Simulation summary

We ran PET-OMAD-S (machine-learned potential) on Hf<sub>2</sub>TiC<sub>2</sub>N (P-3m1) (remark: without LO-TO splitting) and found that its maximum zone-center phonon frequency (no LO-TO splitting) is 661 cm⁻¹.
As measured, BP (F-43m) at ambient pressure has a volume of 11.68 Å³/atom (diffraction). When c-BP (at 2 GPa) is calculated with PET-MAD-S 1.6 (machine-learned potential), the atomic volume is 11.6 Å^3/atom.
When KLiF<sub>2</sub> (P4/mmm) is calculated with PBEsol, the ρ is 2.351 g/cm³, the ⟨d<sub>NN</sub>⟩ is 2.450 Å, the Li–neighbour distance averaged over the 6 closest atoms is 2.457 Å and the K–neighbour distance averaged over the 6 closest atoms is 2.457 Å.
When CoRhAl<sub>3</sub> (P3m1) is calculated with MACE-MPA-0 (machine-learned potential), the atomic volume is 14.7 Å^3/atom.
We ran BLYP on zincblende BAs (ε<sub>biax</sub> = -0.8% in the (111) plane) and found that its electron band mass is 0.32 m0.
In experiments on unstrained HfN (Fm-3m), the volume is 11.53 Å³/atom (diffraction). When rocksalt HfN (Fm-3m) (uniaxial [001] strain of +2%) is calculated with r2SCAN, the atomic volume is 11.7 Å^3/atom.
As measured, unstrained ZnO (P63mc) has a thermal conductivity of 60 W/(m K) (ceramic, 298 K, 0.5% porosity) and a thermal conductivity of 54 W/(m K) (single crystal, along c, 300 K). As measured, unstrained ZnO (wurtzite, P63mc) has a thermal conductivity of 60 W/(m K) (in the basal plane). We ran PET-OMAD-S (machine-learned potential) on B3 ZnO (ε<sub>biax</sub> = +1.5% in the (111) plane) and found that its lattice thermal conductivity at 300 K, averaged over x, y and z is 51.02 W m-1 K-1, its basal-plane (⊥ c) lattice thermal conductivity at T = 300 K is 53.23 W m-1 K-1, its c-axis lattice thermal conductivity at 300 K is 46.60 W m-1 K-1 and its average κ<sub>L</sub> at 300 K (isotopically pure) is 55.77 W m-1 K-1.
When ZrPtGe (F-43m) is calculated with MACE-MPA-0 (machine-learned potential), the polycrystalline shear modulus in the Voigt-Reuss-Hill approximation is 55.69 GPa, the Young's modulus (Voigt–Reuss–Hill average) is 150.1 GPa, the C<sub>11</sub> is 214.2 GPa, the C<sub>12</sub> is 139.3 GPa, the C<sub>44</sub> is 72.64 GPa and the ν (Hill average) is 0.348.
As measured, GaAlO3 (alloy, R-3c) has a band gap of 6.45 eV (film, XPS energy-loss onset). When GaAlO<sub>3</sub> (R3m) (ε<sub>biax</sub> = +0.5% in the (0001) plane) is calculated with r2SCAN+D3(BJ), the calculated lowest direct band-gap energy E<sub>dir</sub> is 2.589 eV.
When Sc<sub>2</sub>InAlN<sub>4</sub> (R3m) is calculated with PBEsol, the lowest zone-center optical phonon frequency (negative if imaginary) is 112.0 cm⁻¹, the orientationally averaged electronic relative permittivity ε<sub>r</sub>,∞ is 9.081 and the isotropically averaged refractive index n(λ → ∞) is 3.014.
When Ir<sub>2</sub>CuAl (P4/mmm) is calculated with PBEsol, the incompressibility is 259 GPa.
When Heusler ScNi<sub>2</sub>Ga is calculated with SCAN, the density of states within about 0.2 eV of the Fermi energy is 0.576 states/eV per atom and the average Fermi velocity is 4.880 10⁵ m/s.
Experiment gives unstrained CaS (NaCl type, Fm-3m) a smallest direct gap of 5.34 eV (single crystal, 2 K, direct gap at X point). We ran WC on NaCl-type CaS (ε = +2% along [001], all other strain components zero) and found that its calculated lowest direct band-gap energy E<sub>dir</sub> is 2.996 eV.
When MoSiC<sub>2</sub> (P6<sub>3</sub>mc) is calculated with r2SCAN, the atomic volume is 11.6 Å^3/atom.
In the lab, unstrained GeO2 (tetragonal, P42/mnm) shows a = 4.4, c = 2.9 Å and a density of 6.239 g/cm³ (298 K). We ran PBEsol on rutile GeO2 (P42/mnm) (+0.5% biaxial strain in the (001) plane) and found that its lattice constant a is 4.453 Å, its lattice parameter c is 2.877 Å, its ρ is 6.092 g/cm³, its ⟨d<sub>NN</sub>⟩ is 1.884 Å, its shortest Ge–neighbor distance in the first coordination shell is 1.884 Å and its distance from Ge to its farthest first-shell neighbor is 1.931 Å.
Measurements on CaPd2P2 (I4/mmm) find a Debye temperature of 278 K (single crystal, calorimetric, relaxation calorimetry). We ran PBEsol on CaPd<sub>2</sub>P<sub>2</sub> (I4/mmm) and found that its C<sub>33</sub> is 218.7 GPa, its C<sub>44</sub> is 61.19 GPa, its ν (Hill average) is 0.319, its polycrystalline longitudinal sound velocity is 5.551 km/s, its aggregate shear-wave velocity V<sub>S</sub> is 2.861 km/s and its Debye temperature from elastic constants is 376.3 K.
We ran PET-OMat-S (machine-learned potential) on rutile SnO<sub>2</sub> (ε<sub>biax</sub> = +4.5% in the (001) plane) and found that its elastic strain energy is 36.96 meV per atom and its mean in-plane stress (negative in compression) is 9.588 GPa.
Measurements on CaZn2P2 (P-3m1) at ambient pressure find a volume of 19.31 Å³/atom (diffraction). When CaZn<sub>2</sub>P<sub>2</sub> (P-3m1) (at 20 GPa) is calculated with PBEsol, the atomic volume is 15.4 Å^3/atom.
Experiment gives unstrained NaRhO2 (R-3m) a volume of 10.75 Å³/atom (diffraction). When O3-NaRhO<sub>2</sub> (ε<sub>biax</sub> = +3% in the (0001) plane) is calculated with PBEsol, the atomic volume is 11.1 Å^3/atom.
When BeZnS<sub>2</sub> (P-4m2) is calculated with PET-OMat-S (machine-learned potential), the formation energy per atom is -0.92 eV atom⁻¹.
We ran PBEsol on GaBP2 (R3m) and found that its formation energy per atom is -0.16 eV atom⁻¹.
When AgCuAl (P3m1) is calculated with SevenNet-0 (machine-learned potential), the lowest zone-center optical phonon frequency (negative if imaginary) is 75.88 cm⁻¹.
We ran PBEsol on silver subfluoride (Ag2F) (P-3m1) (-1% uniaxial strain along [1-100]) and found that its density of states within about 0.2 eV of the Fermi energy is 0.122 states/eV per atom, its Drude plasma energy ħω_p averaged over directions is 4.717 eV, its ρ × λ (directional average) is 22.67 10⁻¹⁶ Ω m², its elastic strain energy is 0.337 meV per atom and its applied uniaxial stress (σ > 0 for tension) is -0.724 GPa.
We ran PBEsol on dolomite (CaMgC<sub>2</sub>O<sub>6</sub>) (biaxially strained by -3% in the (0001) plane, cell otherwise fixed) (remark: doubtful) and found that its orientationally averaged effective hole mass (harmonic average) is 3.516 m0.